Computed values

orthorhombic zinc germanium nitride (temperature: 300, mass of: Zn, mass: 24.3) was studied in Boltzmann equation in the hybrid HSE06, with Zn's mass set to 24.3, where its relative coherence contribution to the lattice thermal conductivity at 300 K (BTE, HSE06, mass of one element modified) equals 0.31 %, its four-phonon scattering fraction for heat-carrying phonons at 300 K (BTE, HSE06, one element's mass changed) equals 2.6 %, its phonon mean free path at 50% cumulative lattice thermal conductivity at 300 K (BTE, HSE06, one element's mass changed) equals 652.0 nm, its κ_lat(300 K) along the a axis from the BTE with HSE06 force constants and mass substitution on one element equals 79.51 W m⁻¹ K⁻¹, its κph,b (300 K, HSE06 BTE, modified mass for one atomic species) equals 81.06 W m⁻¹ K⁻¹ and its κ_lat,c (300 K, BTE, HSE06, mass substitution on one element) equals 82.59 W m⁻¹ K⁻¹.
Within r²SCAN, manganese niobate (space group Pbcn, No. 60) is found to have an absorption length at 30.4 nm (TDDFT) of 11.4 nm, an absorption length at 58.4 nm (TDDFT) of 8.5 nm, a reflectance at a wavelength of 30.4 nm from time-dependent density functional theory of 1.25 % and a reflectance at a wavelength of 58.4 nm from time-dependent density functional theory of 7.6 %.
Within Boltzmann equation in r2SCAN+U, MoSc3O6 (space group R-3, No. 148) is found to have a κC/(κP + κC) at T = 300 K (r2SCAN+U phonon BTE) of 4.62 % and a mean phonon Γ/ω at 300 K (r2SCAN+U BTE) of 1.19 %.
Within HSE06+D3, SnHgS3 (space group P21/m, No. 11) is found to have a total magnetic moment per atom of 0.00 μB per atom.
InCu4Ca (space group F-43m, No. 216) was studied in r²SCAN, where its mean atomic volume equals 15.5 Å³/atom.
calcium lanthanum sulfide (space group I-42d, No. 122) was studied in Boltzmann equation in r2SCAN+rVV10, where its wave-like tunneling fraction of the lattice thermal conductivity at 300 K from the Boltzmann transport equation with r2SCAN equals 11.47 %, its anisotropy factor κ_lat(max)/κ_lat(min) at T = 300 K from the BTE with the r2SCAN meta-GGA equals 1.17, its lowest principal lattice thermal conductivity at 300 K from the phonon Boltzmann equation with r2SCAN force constants equals 1.80 W m⁻¹ K⁻¹, its r2SCAN BTE mode-averaged phonon linewidth normalized by frequency at 300 K equals 2.13 % and its mean phonon thermal conductivity κph at 300 K calculated using r2SCAN with van der Waals corrections equals 2 W m⁻¹ K⁻¹. In the lab, CaLa2S4 (I-43d) shows a thermal conductivity of 1.7 W/(m K).
Within r²SCAN, GdVB4 (space group Pbam) (remark: the magnetic order is undecided) is found to have a total magnetic moment per atom of 1.15 μB per atom.
the (0 1 1) PdNa2S2 surface (space group Cmc21, No. 36) was studied in r2SCAN+rVV10 (remark: may be polar), where its surface energy equals 0.66 J/m^2.
Within r2SCAN+rVV10, SbTe (space group Fm-3m, No. 225) is found to have a shear modulus μ of 13 GPa and a Young's modulus (Y) of 36 GPa.
Within r2SCAN, from the Fermi surface, InY3C (space group Pm-3m, No. 221) is found to have a ⟨ħω_p⟩ of 0.72 eV.
ZnCuKTe2 (space group I-4m2, No. 119) was studied in r2SCAN+rVV10 (remark: without LO-TO splitting), where its ω_max(Γ) equals 187 1/cm.
Within r2SCAN+rVV10, BiSn2Te (space group R-3m, No. 166) is found to have a mean atomic volume of 30.9 Å³/atom.
InGeTe3 (space group P-31m, No. 162) was studied in rev-vdW-DF2, where its total magnetic moment per atom equals 0.00 μB per atom.
Zr2NiGe2 (space group C2/m) was studied in r²SCAN, where its shear modulus μ equals 83 GPa and its Young's modulus (Y) equals 210 GPa.
6H-FeBaO3 (space group P63/mmc, No. 194) was studied in r²SCAN, where its shear modulus μ equals 79 GPa and its Young's modulus (Y) equals 199 GPa.
Within r²SCAN, orthorhombic barium chloride (space group Pnma, No. 62) is found to have a frequency of the most intense Raman mode above 50 cm⁻¹ of 185 1/cm, a Raman scattering efficiency of the strongest peak above 50 cm⁻¹ of 21.0 10⁻⁹ per cm and steradian, a total Raman scattering efficiency above 50 cm⁻¹ (excluding LO modes) of 151.8 10⁻⁹ per cm and steradian, an area of the most intense Raman band as a percentage of the total spectral area of 14 % and a maximum zone-center phonon frequency without the nonanalytic correction of 204 1/cm.
wurtzite-stannite ZnAg2GeS4 was studied in r2SCAN, of the electrons alone, at long wavelengths, where its birefringence δ equals 0.110 and its index of refraction (n) equals 2.515.
Within Boltzmann equation in PET-MAD, on a structure that the potential relaxed and DFT didn't, ZnTe (space group F-43m) (temperature: 300) is found to have a proportion of lattice thermal conductivity due to interband phonon tunnelling at 300 K (Boltzmann transport, machine-learned interatomic potential) of 1.00 %, a fractional four-phonon scattering rate Γ4/Γ_tot of heat-carrying phonons at 300 K from the Boltzmann transport equation (BTE) using an ML interatomic potential of 23.6 %, a phonon mean-free-path at a normalised accumulated thermal conductivity of 0.5 at 300 K (Peierls–Boltzmann equation, ML interatomic potential) of 759.1 nm, an aa component of the lattice thermal conductivity tensor at 300 K (phonon Boltzmann equation, ML interatomic potential) of 28.28 W m⁻¹ K⁻¹, a b-axis lattice thermal conductivity at 300 K (machine-learned interatomic potential, phonon BTE) of 28.28 W m⁻¹ K⁻¹ and a phonon thermal conductivity along the c axis at 300 K from the BTE with an ML potential of 28.28 W m⁻¹ K⁻¹. In experiments on it, the thermal conductivity is 0.18 W/(cm K) (300 K, lattice part) and the thermal conductivity is 18 W/(m K) (300 K).
Sc3GeN2 (space group P-3m1) was studied in r²SCAN, where its E_f equals -1.70 eV atom⁻¹.
Within Boltzmann equation in r2SCAN, Ga4Sb2O9 (space group Pbam) is found to have a wave-like tunneling fraction of the lattice thermal conductivity at 300 K from the Boltzmann transport equation with r2SCAN of 11.70 %, an anisotropy factor κ_lat(max)/κ_lat(min) at T = 300 K from the BTE with the r2SCAN meta-GGA of 1.35, a smallest principal value of the lattice thermal conductivity tensor at 300 K calculated with the r²SCAN functional of 3.59 W m⁻¹ K⁻¹, a r2SCAN BTE mode-averaged phonon linewidth normalized by frequency at 300 K of 3.47 % and a κl,avg (300 K, phonon BTE, r2SCAN) of 4.29 W m⁻¹ K⁻¹.
GaLaTe2 (space group R-3m, No. 166) (temperature: 900, bands: hse06, carriers: electrons, doping: 19) was studied in strained cells' stresses (r2SCAN), where its longitudinal elastic constant supplied to AMSET equals 55 GPa.
Within r²SCAN, the (11-24) AlZnGd surface (space group P63/mmc, No. 194) is found to have a vacuum work function of 3.56 eV.
Within r²SCAN, the (110) surface of ZnSb2O4 (space group P42/mbc) is found to have a valence band maximum below the vacuum level of 6.35 eV.
Within r²SCAN, Tl2Cu2HfS4 (space group C2/m) is found to have a bulk elastic modulus of 49 GPa.
the (0 1 0) double perovskite RhZnLa2O6 surface was studied in r²SCAN, where its surface energy equals 1.31 J/m^2.
The (11-22) surface of Ta2MnAl3 (space group P63/mmc) was studied in r²SCAN, where its surface energy equals 2.16 J/m^2.
Within r²SCAN, TiLa2O5 (space group Pnma, No. 62) is found to have a mean atomic volume of 15.5 Å³/atom. Experimentally, it has a volume of 15.32 Å³/atom (diffraction).
Within r2SCAN+U+rVV10, HfMnCl6 (space group P-31c, No. 163) is found to have an E_f of -1.93 eV atom⁻¹.
Co2BiO6 (space group P-31m, No. 162) was studied in r2SCAN+DMFT at 600 K, paramagnetic, with an assumed rate for phonons (remark: with mostly assumed scattering), where its ρ_DMFT(600 K) equals 193 μΩ cm and its DFT+DMFT thermopower S(600 K) equals 42 uV/K.
CaCuSi4O10 (space group P4/ncc) was studied in r2SCAN+U, where its density ρ equals 3.08 g/cm3 and its decomposition energy (negative if stable) equals 7 meV per atom. In the lab, it shows a density of 2.95 g/cm³ (tetragonal).
Within r2SCAN with the coupling to phonons, Zr2Y2N3 (space group R-3m, No. 166) (spin-orbit: if heavy) is found to have a linear specific heat coefficient γel (r2SCAN, incl. any SOC correction) of 13.44 mJ/(mol K²).
the (0001) Sc5N4 surface (space group R-3m, No. 166) was studied in r²SCAN, where its surface energy equals 1.71 J/m^2.